AlGa3P4 (space group P-43m) / WC / calculated min. direct gap: 1.577 eV
HfSi3C2Ge2 (space group P3m1) / PBEsol / ρ: 6.108 g/cm^3 / mean NN distance: 2.131 Å / cell length a: 3.110 Å / cell length c: 14.02 Å / mean bond length between the Hf site and its 10 nearest neighbours: 2.981 Å
Hf5CN4 (space group C2/m), -0.5% uniaxial strain along [010] / PBE / cell length a: 10.71 Å / b-axis lattice constant: 3.208 Å / cell length c: 7.911 Å / ρ: 13.50 g/cm^3 / mean NN distance: 2.253 Å / shortest Hf–X distance (X in the first shell): 2.246 Å
SrSnO3 (space group Pm-3m), at 10 GPa / PBEsol / volume per atom: 12.7 Å³/atom; vs lab value: SrSnO3 (Pnma) at ambient pressure: volume = 13.07 Å³/atom (diffraction)
anosovite-type tantalum(V) nitride, -3.6% biaxial strain in the (001) plane / PBE / volume per atom: 12.5 Å³/atom; vs lab value: unstrained Ta3N5 (Cmcm): volume = 12.82 Å³/atom (diffraction)
NiWMo2 (space group Cmm2) / PBEsol / cell length a: 3.219 Å / b-axis lattice constant: 4.223 Å / cell length c: 8.378 Å / ρ: 12.67 g/cm^3 / mean NN distance: 2.560 Å / shortest Ni–X distance (X in the first shell): 2.526 Å
B2 thallium(I) bromide / MS2 / hole effective mass mh* harmonically averaged over directions: 0.354 m_0; vs lab value: hole mass = 0.7 m_e (cubic, polaron)
Ge5Si9 (space group R3m), +1.5% uniaxial strain along [0001] / PBE / strain averaged over the two transverse directions: -0.218 %
ordered In0.5Ga0.5P0.5Sb0.5 (space group R3m) / PBEsol / volume per atom: 27.1 Å³/atom
VCl2 (space group C2/m), +2.25% biaxial strain in the (001) plane / PBE+D3(BJ) / cell length a: 5.960 Å / b-axis lattice constant: 3.663 Å / cell length c: 5.689 Å / ρ: 3.260 g/cm^3 / mean NN distance: 2.461 Å / shortest V–X distance (X in the first shell): 2.461 Å; vs lab value: unstrained VCl2 (hexagonal, P-3m1): density = 3.09 g/cm³
zinc-blende gallium(III) phosphide (space group F-43m) / PBEsol+D3(BJ) / hole effective mass mh* harmonically averaged over directions: 0.198 m_0; vs lab value: hole mass = 0.5 m_e (mean value)
Cd6ZnSeTe6 (space group Cm) / HSE06@PBE / calculated band-gap energy: 1.33 eV
ordered Cd0.25Mg0.75S0.5Se0.5 (space group P3m1) / PET-OMAD-S (machine-learned potential) (remark: without LO-TO splitting) / highest optical phonon frequency at Γ: 357 cm⁻¹
ordered AlAs0.5Sb0.5 (space group F-43m), -1.5% biaxial strain in the (001) plane, other dimensions held / PBE / hole effective mass mh* harmonically averaged over directions: 0.205 m_0
β-Y2Si2O7 (space group C2/m), +1.5% uniaxial strain along [010] / PBE / calculated band-gap energy: 4.80 eV
SnSeTe (space group P63mc) / rev-vdW-DF2 / electronic density of states near the Fermi level (within about 0.2 eV): 0.621 states/eV per atom
MgSn3O4 (space group P4mm), at 1 GPa / rev-vdW-DF2 / hole effective mass mh* harmonically averaged over directions: 1.051 m_0
WTeMo2O12 (space group P4), -0.75% biaxial strain in the (100) plane / r2SCAN (remark: doubtful) / electron effective mass m*: 0.26 m_0
MnGe (space group P213) / PBE / E_form: -0.13 eV/atom
AuAlCl4 (space group C2/m), at 2 GPa / HSE06@PBE / calculated band-gap energy: 2.78 eV
PdNi (space group P-6m2), +0.75% biaxial strain in the (10-10) plane / MEAM (force field) / volume per atom: 13.3 Å³/atom
L12 TiZn3 (space group Pm-3m) / PET-OMAD-S (machine-learned potential) / Voigt–Reuss–Hill shear modulus: 49.32 GPa / E_Hill: 125.5 GPa / c11: 126.0 GPa / c12: 74.89 GPa / c44: 76.46 GPa / ν_VRH: 0.272
ordered W0.5Mo0.5Se1.5Te0.5, 2D sheet / PBE (remark: doubtful) / IP: 5.23 eV
O3-nickel dioxide, started as R-3m / vdW-DF2 / volume per atom: 11.5 Å³/atom
ScAlSb2 (space group P3m1), at 4 GPa / HSEsol / calculated min. direct gap: 1.829 eV
Pd3Fe (space group Pm-3m), on the lattice of Ni3Fe / EAM (force field) / K0: 501 GPa; vs lab value: Pd3Fe (atomically ordered cubic (Cu3Au type), Pm-3m): bulk modulus = 183 GPa (high-pressure powder neutron diffraction)
L1₁-ordered PtCu, at 12 GPa / r2SCAN / electronic density of states near the Fermi level (within about 0.2 eV): 0.368 states/eV per atom / average vF: 8.364 10⁵ m/s / relative enthalpy ΔH (vs. CsCl-type): -49.56 meV per atom
cadmoselite (cadmium selenide), -1.6% biaxial strain in the (11-20) plane / bond-order (force field) / lowest zone-center optical phonon frequency (negative if imaginary): 58.33 cm⁻¹
Cd4Zn2SSe5 (space group P3m1) / LDA / electron effective mass m*: 0.05 m_0
Cd4PTe2Br (space group Pmm2), +0.8% uniaxial strain along [100] / PW91 / electron effective mass m*: 0.07 m_0
Li2Fe2SeO6 (space group C2/m) / PBE+U / cell length a: 5.265 Å / b-axis lattice constant: 9.095 Å / cell length c: 5.229 Å / conventional unit-cell parameter β: 108.8 deg
ordered Ba0.5Ca0.5TiO3 (space group I-42m), on the lattice of SrCaTi2O6 / r2SCAN / lowest zone-center optical phonon frequency (negative if imaginary): -60.75 cm⁻¹